Calculations on Sb substituting for Te in In4TeSe2S in P3m1 (1 in 4) with PBE+D3(BJ) yield a lattice parameter along the a axis of 4.030 angstrom, a cell parameter along the c axis of 17.09 angstrom, an average distance from the dopant site to its 3 nearest neighbors of 2.842 angstrom and a volume change per atom of -1.021 %.
Calculations on the (110) surface of Sn in Fm-3m (8.4 Å film) with DFT (PBEsol) yield a vacuum work function of 4.10 eV. As measured, Sn (I41/amd) has a work function of 4.39 eV (approximate, photoelectric threshold).
With DFT (PBEsol), we obtain for neutral interstitial titanium in TiSiO4 (titanium orthosilicate) in F-43m (periodic cell with 24 atoms) a maximum atomic displacement in the host lattice of 0.745 angstrom.
With DFT (PBEsol), we obtain for the (010) surface of Fe3Co in Immm (5.9 Å film) a γ_surf of 2.78 J/m2.
With PBE+D3(BJ), we obtain for a sheet of Sb2Te3 an E_vac − E_VBM of 4.92 eV.
With r2SCAN meta-GGA, we obtain for vanadium incorporated on the silicon sublattice (site 2 of 2) in HfZrSi2O8 in Cm (dopant: V, 25%) a lattice parameter along the a axis of 12.27 angstrom, a cell parameter along the b axis of 3.769 angstrom, a cell parameter along the c axis of 6.498 angstrom, an average distance from the dopant site to its 6 nearest neighbors of 1.946 angstrom and a volume change per atom of 2.881 %.
With DFT-LDA, we obtain for a two-dimensional structure of PbBrI in R3m (1 monolayer) a theoretical minimum direct energy gap of 2.860 eV.
With DFT (PBEsol), we obtain for intermetallic CoPt2Cu in Pmmm a mean density of states in a window of roughly ±0.4 eV centred on EF of 0.951 states/eV per atom, an electron spin polarization in an energy window around EF of -47.29 %, a maximum local spin moment of 1.989 μ_B, a Hill shear modulus of 98.84 GPa, a Hill Young's modulus EH of 260.5 GPa and a Poisson's ratio (Voigt–Reuss–Hill average) of 0.318.
With HSE06 hybrid DFT, we obtain for a neutral gallium-on-arsenic antisite (next to 1 Al, 2 Ga and 1 In) in InGa3AlAs5 (indium gallium aluminum arsenide) in P1 (periodic cell with 30 atoms) (remark: doubtful: the moment doesn't fit the electron count, so bands are partly filled on this k-mesh) a theoretical largest energy gap near the Fermi level of 0.406 eV, a theoretical energy gap between occupied and unoccupied states of 0.000 eV, a cell spin magnetic moment of 0.999 μ_B and a maximum local spin moment of 0.117 μ_B.
Calculations on Na3AsS4 (sodium tetrathioarsenate) in I-43m with DFT (PBEsol) yield a lattice parameter along the a axis of 6.987 angstrom, a density of 2.650 g/cm³, an average nearest-neighbour interatomic distance of 2.443 angstrom and a minimum interatomic distance of 2.194 angstrom.
Calculations on the (100) surface plane of intermetallic AgCuSn in I4/mmm (film thickness 8.2 Å) with DFT (PBEsol) yield a theoretical energy gap of 0.00 eV.
Calculations on neutral interstitial manganese in MgMnO3 ilmenite (periodic cell with 40 atoms) with r2SCAN meta-GGA (remark: doubtful) yield a theoretical largest energy gap near the Fermi level of 0.696 eV.
With HSE06@PBE, we obtain for the (11-20) surface plane of CdMgSSe in R3m (film thickness 4.2 Å) a theoretical energy gap of 3.54 eV.
Calculations on a sheet of Mo2S3Se in Pm (1 layer) with rVV10 (remark: doubtful) yield a harmonic mean of the directional hole effective masses of 0.627 mₑ.
Calculations on orthorhombic tridymite (silicon(IV) oxide) in C222_1 with HSE06@PBE yield a theoretical minimum direct energy gap of 7.475 eV. Experimentally, SiO2 (P42/mnm) has an optical gap of 8.75 eV (single crystal, 290 K, optical absorption threshold).
With r2SCAN meta-GGA, we obtain for the (101) surface plane of FeO (iron monoxide) in P4_2/mmc (film thickness 7.4 Å) (remark: not the ground state) a net magnetic moment μ of 1.92 μ_B/atom.
With DFT (PBEsol), we obtain for HfZr2N3 in I4/mmm a ΔHf of -1.97 eV atom⁻¹.
Calculations on CsY2CAs in P4mm (under +1% of biaxial strain in the (001) plane (on the ordered crystal's own axes)) with DFT (PBE) yield a lattice parameter along the a axis of 4.844 angstrom and a cell parameter along the c axis of 7.606 angstrom.
Calculations on the (001) surface plane of Na4ZnCdS4 (sodium zinc cadmium sulfide) in I222 (film thickness 16.3 Å) with HSE06@PBE yield a theoretical minimum direct energy gap of 3.119 eV.
With r2SCAN meta-GGA, we obtain for a neutral antimony-on-cobalt antisite in skutterudite cobalt triantimonide (Sb-rich environment, 32 atoms per supercell) an E_f of 3.22 eV.
Calculations on the (110) surface plane of YScInN3 (yttrium scandium indium nitride) in I4mm (film thickness 7.1 Å) with PET-MAD-S 1.6+D3(BJ) (machine-learned potential) yield a γ_surf of 1.32 J/m2.
Calculations on tin incorporated on the molybdenum sublattice in MoRuN2 (molybdenum ruthenium nitride) in P6_3/mmc (dopant: Sn, 25%) with DFT-LDA yield a mean density of states in a window of roughly ±0.4 eV centred on EF of 0.687 states/eV per atom.
Calculations on the (11-20) surface of wurtzite InSb in P63mc (7.0 Å film) with DFT (PBEsol) yield an E_vac − E_VBM of 4.84 eV. Experiment gives InSb (F-43m) an ionisation energy of 4.77 eV.
With DFT (PBEsol), we obtain for Pb2ZrSnO6 (lead zirconium tin oxide) in Pmm2 a volume per atom of 14.1 Å3/atom.
Calculations on a sheet of TiS3 in P21/m (3 layers) with DFT-LDA yield an electron affinity of 5.36 eV.
Calculations on La2AlGaO6 in R-3 with DFT (PBE) yield a volume per atom of 11.7 Å3/atom.
Calculations on the (100) surface plane of VW3Ge2Si6 in C2/m (film thickness 11.8 Å) with DFT (PBEsol) yield an average nearest-neighbour interatomic distance of 2.547 angstrom, a distance between the top and bottom atomic planes of the slab of 11.08 angstrom and a minimum interatomic distance of 2.417 angstrom.
Calculations on intermetallic NbMn in R-3m with DFT (PBE) yield a mean density of states in a window of roughly ±0.2 eV centred on EF of 0.998 states/eV per atom and a ⟨vF⟩ of 4.450 10⁵ m/s.
With r2SCAN+D3(BJ), we obtain for Ca2CuO2Br2 in I4/mmm a ΔHf of -2.26 eV atom⁻¹.
Calculations on a thin (110)-oriented layer of InN (indium mononitride) (~11 Å thick, outermost In replaced by Ga) with MS2 yield an E_vac − E_VBM of 5.66 eV.
With r2SCAN meta-GGA, we obtain for the (11-20) surface plane of ordered Hf0.5Zr0.5Se2 in R-3m (film thickness 7.4 Å) a theoretical energy gap of 0.00 eV.
With DFT (PBE), we obtain for MnSnSbAsO8 in Cm a density of 4.877 g/cm³, an average nearest-neighbour interatomic distance of 1.847 angstrom, a lattice parameter along the a axis of 8.548 angstrom, a cell parameter along the b axis of 5.793 angstrom, a cell parameter along the c axis of 6.858 angstrom and an angle between the a and c axes of the conventional cell of 92.43 °.